Calculated properties

[DFT (r2SCAN)] hexagonal AlTi₂C (P6₃/mmc, No. 194), Hᵢ diffusion, H adjacent to 1 Al and 2 Ti at the highest saddle for diffusion parallel to the (001) plane: net Bader charge of hydrogen = -0.92 e, volume of the H atom's Bader basin = 7.2 Å3
[r2SCAN + Boltzmann transport with a constant relaxation time] orthorhombic Cd₂Sr (Imma, No. 74), r²SCAN geometry, a < b < c setting (remark: this method missed its lab check on Hall coefficients for a constant mean free path): normal Hall coefficient at 295 K (low field along a, negative for n-type conduction) = -2.64 ×10⁻¹⁰ m³/C, ordinary Hall coefficient for B ∥ b and ω_cτ ≪ 1 at 295 K (R_H < 0 for electrons) = 6.96 ×10⁻¹⁰ m³/C, low-field ordinary Hall coeff. (295 K, B ∥ c, n-type negative) = 2.31 ×10⁻¹⁰ m³/C, direction-averaged initial slope dρ_H/dB of the ordinary Hall resistivity at 295 K (negative if electron-like) = 2.21 ×10⁻¹⁰ m³/C
[DFT (r2SCAN)] Ga₂O₃ in the amorphous phase, 72 Ga atoms, no defects, quench #3 (remark: such values missed their lab check; a learned potential made the glass): overall mean magnitude of the ⁷¹Ga NMR quadrupolar coupling C_Q = 17.3 MHz, magnitude of the ⁷¹Ga quadrupole coupling constant C_Q averaged over the 29 atoms with 4 O nearest neighbors = 17.6 MHz, magnitude of the ⁷¹Ga quadrupole coupling constant C_Q averaged over the 40 atoms with 5 O nearest neighbors = 17.1 MHz, magnitude of the ⁷¹Ga quadrupole coupling constant C_Q averaged over the 3 atoms with 6 O nearest neighbors = 16.9 MHz
[ωB97X-D3(BJ)] gaseous ZnMePh⁻, doublet, anion of: methyl(phenyl)zinc (remark: the ion is at best metastable): zero-point vibrational energy (ZPVE) = 3.371 eV
[transition-state theory on optB88-vdW//r2SCAN+rVV10] Cu₂O(100) model of the Cu native oxide, with 5.6 bridging OH sites per nm², reaction [C4H10O3P]* + Ru(tmm)(CO)3 → [C4H10O3P]Ru(tmm)(CO)2* + CO (Ru(tmm)(CO)3 = tricarbonyl(trimethylenemethane)ruthenium) at a full inhibitor layer of butylphosphonic acid (bound by BuPO3H2 + OH* → PC4H10O3* + H2O; 5.6 per nm²), less one molecule per cell,, supercell area 1.43 nm², p_gas = 10 Pa (remark: not checked against measurements; from a constrained structure, not a true saddle; other bonds change too; the final products' energy is unknown; the reference layer relaxed to a lower form; with estimated vibrations): base-10 logarithm of the per-site net rate in s⁻¹ at 150 °C, assuming no competing reactions = -47.9, base-10 logarithm of the per-site net rate in s⁻¹ at 250 °C, assuming no competing reactions = -39.0, base-10 logarithm of the per-site net rate in s⁻¹ at 350 °C, assuming no competing reactions = -32.9
[optB88-vdW//rev-vdW-DF2] surface reaction Ru(TMM)(CO)₂(ads) → Ru(CO)₂(ads) + TMM(ads) on Ru(10-15), tmm: trimethylenemethane (remark: the same calculation in rev-vdW-DF2 missed its lab check; the saddle is mainly another motion than the bond's breaking): barrier height from the adsorbed reactant to the transition state = 0.26 eV
[DFT (r2SCAN)] hexagonal Si₃N₄ (P6₃/m, No. 176), β-Si₃N₄ prototype, balanced biaxial tensile strain in (11-20), Poisson relaxation allowed along the normal: relative volume change at 12% biaxial strain = 14.8 %, relative volume change at 14% biaxial strain = 17.1 %, relative volume change at 16% biaxial strain = 19.1 %
[DFT (r2SCAN)] underdense amorphous InGaZnO₄ of density 4.75 g/cm³, Zn atom (bonded to 4 O; 2.43 Å from the defect) at interstitial H (charge -1; as a hydroxyl; nearest metals Zn at 2.4 Å, Zn at 2.4 Å, Zn at 2.5 Å, Zn at 2.5 Å and Ga at 2.6 Å) (remark: not checked against measurements; a learned potential made the glass; it may ionize in a larger cell; metals trap two of the electrons, and in HSE06 such forms are almost never as stable as charge +1; without the cell's charged background, about 0.2 eV higher per unit of positive charge; with the core hole its sign may differ): initial-state zinc 1s core-electron binding energy minus its mean value in the film without defects = 0.06 eV, initial-state contribution to the Zn 1s binding energy shift, referenced to the same atom with no defect present = 0.14 eV
[r2SCAN+rVV10 with HSE06 band edges] monoclinic As₂Se₃, Cu interstitial (Cuᵢ), at the chemical-potential limit giving the lowest formation energy, Δμ(Cu) = -0.22 eV (elemental reference) (remark: a lower state may be missing; not checked against measurements): ΔE_f(q = +2) with the Fermi energy at the VBM = -0.49 eV, ΔE_f(q = +1) with the Fermi energy at the VBM = -0.49 eV, ΔE_f(q = -1) with the Fermi energy at the VBM = 2.72 eV, formation energy for E_F in the middle of the band gap = 0.51 eV
[DFT (r2SCAN)] m-HfO₂, substitutional N impurity at the O site (NO), O site, CN = 4 (Hf), d_avg = 2.20 Å, M = 1 μB (q = 0), 0 μB (q = -1), metastable at q = 0 (remark: one charge is never the lowest (negative U); the host also self-traps holes; from an extrapolated curve; such barriers missed their lab check, and real ones can be far lower): classical activation energy for hole capture at charge -1, from the CC diagram = 0.01 eV, Marcus hole-capture barrier, q = -1 = 0.02 eV
[DFT (r2SCAN)] amorphous In-Ga-Zn-O (In:Ga:Zn = 1:4:1), O atom (neighbours Zn at 1.94 Å (which has 4 O), In at 2.04 Å (5 O), In at 2.11 Å (6 O); 2.64 Å from the defect) at interstitial H (charge -1; as H on metal; nearest metals Ga at 1.6 Å, Ga at 2.9 Å, Ga at 3.1 Å, In at 3.2 Å and In at 3.2 Å) (remark: such values missed their lab check; a learned potential made the glass; usually not the lowest form at this charge; includes a lasting rearrangement of the glass): oxygen-17 quadrupolar coupling C_Q = 5.31 MHz, EFG asymmetry parameter η = 0.21
[DFT-PBEsol] an O vacancy in a stack of amorphous HfO2 between TiN(001) electrodes with 5.2 more O per nm², 2.1 Å from the electrode's outer plane at interface 1, at a site bonded to 1 Hf + 1 Ti, 8.6×10¹³ per cm² (remark: one site in one model): electron transfer to the electrode from the defect (QTAIM/Bader), number of electrons = 0.74
[ωB97X-D3(BJ)] gaseous MoO2F2, name: difluorodioxomolybdenum: centre-to-ligand Mo–O distance = 1.658 Å, centre-to-ligand Mo–F distance = 1.840 Å, F–Mo–F angle = 111 °, θ_F-Mo-O = 110 °, O–Mo–O angle = 107 °
[optB88-vdW//rev-vdW-DF2] adsorbed CH₃CH₂CH₂C on Ni/Si-terminated NiSi(111) (remark: the same calculation in rev-vdW-DF2 missed its lab check): formation energy relative to CH₄(g) and H₂(g) = 2.64 eV
[r2SCAN+rVV10] P4mm BaTiO₃(001) slab between two SrO-terminated SrRuO₃(001) electrodes held at the same potential, 17 cation planes thick, ending in TiO2, cubic perovskite SrRuO3 strained to fit the film, abrupt single-domain model, with Zr in place of all the outermost cations at its top interface, polarized away from the top interface, planes counted from the interface that the polarization points away from (remark: not checked against measurements): layer-resolved out-of-plane cation–anion polar shift (cation layer 7) = 0.11 Å, layer-resolved out-of-plane cation–anion polar shift (cation layer 8) = 0.09 Å, layer-resolved out-of-plane cation–anion polar shift (cation layer 9) = 0.11 Å, layer-resolved out-of-plane cation–anion polar shift (cation layer 10) = 0.09 Å, layer-resolved out-of-plane cation–anion polar shift (cation layer 11) = 0.11 Å, layer-resolved out-of-plane cation–anion polar shift (cation layer 12) = 0.09 Å
[r2SCAN+rVV10] bare α-Al2O3(0001), surface Al atom (bonded to 3 O, and to F of the adsorbate; 0.5 Å above the adsorbate-free surface's top heavy atom) beside reacted MoF6 (split into F4Mo (on Al and O) and 2 × F (on Al)), coverage 0.73 per nm² (remark: other products may be lower): shortest Al-O bond distance = 1.71 Å, maximum Al–O bond length = 1.94 Å, surface–adsorbate Al–F bond length = 1.66 Å
[HSE06 + Boltzmann transport with a constant relaxation time] Zintl phase TlNa, at the r2SCAN equilibrium geometry (remark: the same calculation in r2SCAN missed its lab check on Hall coefficients for a constant mean free path; the lattice has imaginary phonons at 295 K in one or more functionals): 295 K ordinary Hall coeff. (low field, − for electrons, + for holes) = -2.77 ×10⁻¹⁰ m³/C
[RPBE] L21 AlNbRu₂ (remark: it has a gap in HSE06, so may be no metal): lattice constant a = 6.2164 Å; vs observed: a = 6.15 Å (295 K, powder X-ray diffraction)
[harmonic transition-state theory on rev-vdW-DF2] AlH(CH₃)₂I + ScI₂ → AlH(CH₃)I + Sc(CH₃)I₂ reaction with all species adsorbed on Al/Sc-terminated Al₃Sc(111) (remark: this method missed its lab check on barriers; close to its periodic image, so may depend on the cell's size; only an estimate, as no saddle converged): log10 of the forward rate constant in s⁻¹ at 200 °C, per site at unit coverages = 11.6, log10 of the forward rate constant in s⁻¹ at 300 °C, per site at unit coverages = 11.9, log10 of the forward rate constant in s⁻¹ at 400 °C, per site at unit coverages = 12.1, log10 of the reverse reaction rate per site in s⁻¹ at unit coverages and 300 °C = 9.3
[ωB97X-D3(BJ)] gaseous i-C3F7⁻, singlet, anion of: heptafluoroisopropyl radical: least positive fluorine partial atomic charge (Hirshfeld) = -0.17 e, maximum Hirshfeld atomic charge q_max(F) = -0.11 e, least positive carbon partial atomic charge (Hirshfeld) = -0.30 e, maximum Hirshfeld atomic charge q_max(C) = 0.13 e
[DFT (LDA)] Ti-doped orthorhombic Pbcn HfO₂ with 6.25% of cation sites doped, -3% biaxial strain relative to the polar phase's (001) plane, lowest-energy orientation for this phase, one Hf₃₀Ti₂O₆₄ SQS cell (remark: not checked against measurements): min(a_pc, b_pc, c_pc) = 4.809 Å, intermediate pseudocubic lattice constant = 5.015 Å, long-axis lattice parameter of the pseudocubic cell = 5.719 Å
[r2SCAN+rVV10] rutile TiO2, (111) film strained 50% of the way to the lattice of IrO2, space group C2/m (remark: not checked against measurements; its symmetry isn't settled): average bond length at the Ti sites = 1.950 Å, minimum Ti bond distance d_min = 1.893 Å, Ti effective coordination number = 5.9, largest titanium shift from the ideal position = 0.10 Å, largest oxygen shift from the ideal position = 0.01 Å
[PBEsol + defect scattering theory] orthorhombic ZrSi₂ (Cmcm, No. 63), substitutional Ti impurity at the Si site (TiSi), Si 4c site with nearest-neighbor Si at 2.60 Å (remark: not checked against measurements; it's magnetic in only some functionals): direction-averaged residual resistivity per atomic percent in the dilute limit = 84.6 μΩ cm per at.%
[transition-state theory on ωB97M-V//r2SCAN+rVV10] hydroxylated monoclinic ZrO2(-111), with 4.5 bridging OH per nm², reaction C4H9S* + H2O → BuSH + OH* at a full inhibitor layer of butanethiol (bound by BuSH + OH* → C4H9S* + H2O; 3.0 per nm²), 1.33 nm² cell, gas at 10 Pa (remark: r2SCAN+rVV10 missed its lab check on layers' densities and losses; the loss may only thin the layer): base-10 logarithm of the per-site net rate in s⁻¹ at 150 °C, assuming no competing reactions = 0.0, base-10 logarithm of the per-site net rate in s⁻¹ at 250 °C, assuming no competing reactions = 1.1, base-10 logarithm of the per-site net rate in s⁻¹ at 350 °C, assuming no competing reactions = 1.8, base-10 logarithm of the per-site net rate in s⁻¹ at 450 °C, assuming no competing reactions = 2.0
[r2SCAN + Boltzmann transport with a constant mean free path] hexagonal InPtSc (P-62m, No. 189), at the r2SCAN equilibrium geometry (remark: not checked against measurements): Δρ_⊥/ρ_0 (orbital, averaged over three axes, Bλ = 100 T·nm) = 1.1 %, Δρ_⊥/ρ_0 (orbital, averaged over three axes, Bλ = 1000 T·nm) = 24 %, longitudinal orbital magnetoresistance Δρ/ρ at Bℓ = 100 T nm, averaged over three axes = 0.49 %, longitudinal orbital magnetoresistance Δρ/ρ at Bℓ = 1000 T nm, averaged over three axes = 9.0 %
[r2SCAN+rVV10] a-SiO₂ with an OH site density of 4.1 sites/nm², reaction Ru(C6H6)(chd) → Ru(C6H6)* + chd (Ru(C6H6)(chd) = (benzene)(1,3-cyclohexadiene)ruthenium) at a full inhibitor layer of bis(dimethylamino)dimethylsilane (bound by SiMe2(NMe2)2 + H* → SiC4H12N* + C2H7N; 2.1 per nm²), less one molecule per cell,, 1.45 nm² periodic slab model (remark: not checked against measurements; from a constrained structure, not a true saddle; one patch of a glass that a learned potential made; the constraint may raise the top; the reference layer relaxed to a lower form; the slab has a lower form; the true top may be higher): apparent activation energy relative to the separated reactants = 2.94 eV, activation energy from the adsorbed state = 3.73 eV, inhibitor-induced shift in transition-state energy (inhibited minus uninhibited surface, each at its best site) = 2.33 eV
[DFT (r2SCAN)] amorphous In-Zn mixed oxide with a molar In-to-Zn ratio of 1:3, In atom (bonded to 6 O; 3.92 Å from the defect) at interstitial H (charge -1; as a hydroxyl; nearest metals Zn at 2.2 Å, Zn at 2.4 Å, Zn at 2.4 Å, Zn at 2.4 Å and Zn at 2.4 Å) (remark: such values missed their lab check, which had only other elements; a learned potential made the glass; it may ionize in a larger cell; metals trap two of the electrons, and in HSE06 such forms are almost never as stable as charge +1): quadrupole coupling constant C_Q of ¹¹⁵In = 142 MHz, EFG asymmetry parameter η = 0.65
[r2SCAN + Kubo-Greenwood on PBEsol geometries] orthorhombic AlCu₃ (Pmmn, No. 59), randomly distributed substitutional Al on Cu sites, 6.2 defects per 100 lattice sites, i.e. 8% of the Cu sublattice, static lattice, directionally averaged (remark: not checked against measurements): residual (zero-temperature) resistivity = 11.2 μΩ-cm, residual resistivity per unit defect concentration = 1.8 μΩ cm per % of sites
[optB88-vdW//rev-vdW-DF2] elementary step H₂O* + * → OH* + H* on C54-TiSi₂(111) with Si termination (remark: not checked against measurements): energy change of the surface reaction, each species adsorbed on its own = -0.79 eV
[PBEsol ΔSCF on r2SCAN+rVV10 geometries] Ir(111)-(2×2) with 0.25 ML of O in fcc sites, N atom (bonded to N and C) of intact adsorbed benzotriazole, areal coverage of 0.98 per square nanometer (remark: its lab check passed, but had no case like this): Fermi-referenced N 1s XPS binding energy calibrated to a single measured peak = 398.84 eV
[harmonic transition-state theory on optB88-vdW//rev-vdW-DF2] SiOC(CH₃)(CHC(CH₃)(O))(a) fragmentation to acac(a) + Si(a) on (111)-oriented rhodium, acac: acetylacetonate (remark: the same calculation in rev-vdW-DF2 missed its lab check on barriers): log10 of the rate constant of the forward reaction in s⁻¹ at 200 °C = 5.8, log10 of the rate constant of the forward reaction in s⁻¹ at 300 °C = 7.1, log10 of the rate constant of the forward reaction in s⁻¹ at 400 °C = 8.1, log10 of the reverse reaction rate per site in s⁻¹ at unit coverages and 300 °C = 9.6
[DFT (LDA)] Dy-substituted rutile TiO₂ (12-f.u. supercell, 2 Dy_Ti, 1 oxygen vacancy), lowest in energy of the arrangements tried, relaxed to σ_ij = 0, P1 space group, indexed on the ideal rutile cell with a ≤ b (remark: not checked against measurements; the rutile cell is partly reconstructed; the rutile cell can't hold a distortion that may lower it; the cell is polar, so this may be a frozen ferroelectric's response; undoped rutile TiO2 comes out much too soft; includes local shifts around the defects): point-charge polarization with formal ionic charges = 14.6 μC/cm²